DFT results

Compound	Symmetry	System	Functional	Remark	Calculated band gap [eV]	expt.
TiWMn	I4mm	-	DFT-HSE06	-	0.00	-
Fe$_{2}$Ni$_{5}$Pd$_{5}$	Pmmm, orthorhombic	Pmmm order with 33% unlike pairs	PBEsol+DMFT	-	0.00	-
RbK2Cu3Bi2	R-3m	-	mBJ	-	1.62	-
ordered Ge$_{0.5}$Sn$_{0.5}$STe	P$\bar{3}$m1, trigonal	-	HSE06+D3(BJ)	-	0.00	-
Pd$_{6}$NiBi	P4/mmm, tetragonal	-	AM05	-	0.00	-
Nb$_{8}$Cu	I4/mmm, tetragonal	-	DFT-HSE06	-	0.00	-
RuAuF$_{6}$	R$\bar{3}$m, rhombohedral	-	rev-vdW-DF2	-	0.44	-
LiCu$_{4}$S$_{4}$	P$\bar{3}$m1, trigonal	-	AM05	-	0.00	-
Pt$_{2}$CoRu$_{5}$Al$_{8}$	I4/mmm, tetragonal	-1% biaxial strain in the (100) plane	vdW-DF2	-	0.00	-
ordered Ba$_{0.25}$Sr$_{0.75}$TiO$_{3}$	Amm2, orthorhombic	on the lattice of BaSr3Zr4O12	DFT-HSE06	-	3.19	Ba0.25Sr0.75TiO3 (alloy, Pm-3m): band gap 3.4 eV (film, UV-vis spectrophotometry)
FrNa$_{2}$LiCu$_{2}$P$_{2}$	C2/m, monoclinic	at 3 GPa	DFT-HSE06	-	1.03	-
Fe$_{6}$CoPt$_{2}$Rh	P4mm, tetragonal	-	DFT-r2SCAN	-	0.00	-
CoIn$_{8}$	P$\bar{6}$2m, hexagonal	+1.5% biaxial strain in the (0001) plane	rSCAN	-	0.00	-
WGe$_{2}$	I4/mmm, tetragonal	+3.6% biaxial strain in the (001) plane	DFT-HSE06	-	0.00	-
Na3TeF	Pm-3m	+1% biaxial strain in the (001) plane	revTPSS	-	2.41	-
ZrPt3S8	P-3m1	-	rev-vdW-DF2	doubtful: the gap is so narrow that the bands may be crossed or inverted	0.07	-
Ba2BiTaO6	C2/m	-1.5% biaxial strain in the (010) plane	DFT-PBEsol	-	2.37	Ba2BiTaO6 (R-3): band gap 3.2 eV (film, 40 nm, optical absorption)
Co2CrGaO6	R3	+1.6% biaxial strain in the (0001) plane, other dimensions held	DFT-HSE06	-	2.81	-
Al$_{4}$BP$_{5}$	R3m, rhombohedral	-	DFT-HSE06	-	1.88	-
Mn$_{6}$BSi$_{2}$	P$\bar{6}$2m, hexagonal	no spin	DFT-PBEsol	-	0.00	-
InTa$_{3}$Bi$_{5}$	P6/mmm, hexagonal	-3% biaxial strain in the (10-10) plane	DFT-HSE06	-	0.00	-
CoPtPd$_{2}$Si$_{5}$	P3m1, trigonal	+3% uniaxial strain along [0001], other dimensions held	HSEsol+SOC	-	0.00	-
Ti5Ag3	P4/mmm	-	DFT-PBEsol	-	0.00	-
ScPd$_{2}$Li	Fm$\bar{3}$m, cubic	on the lattice of ScPd2Pb	DFT-PBEsol	-	0.00	-